Task: estimate the SCAN result for Si3GeSn2 (space group Imm2) (+2% uniaxial strain along [010]).
Answer: calculated smallest direct gap 0.296 eV

Q: What does DFT (PBEsol) give for ordered In₀.₈Al₀.₂As (space group R3m, No. 160) (constrained to the In₄AlP₅ lattice)?
A: The calculated smallest direct gap is 0.470 eV.

Task: estimate the DFT (PBEsol) result for MgGeN2 (space group R3m) (+0.8% biaxial strain in the (0001) plane) (remark: doubtful: the gap is so narrow that the bands may be crossed or inverted).
Answer: calculated smallest direct gap 0.126 eV
In experiments on MgGeN2 (Pna21), the band gap is 4.28 eV (film, optical transmittance).

Q: What does AM05 give for a freestanding sheet of PdPtSe₂S₂ (+1.6% equibiaxial in-plane strain)?
A: The calculated smallest direct gap is 1.002 eV.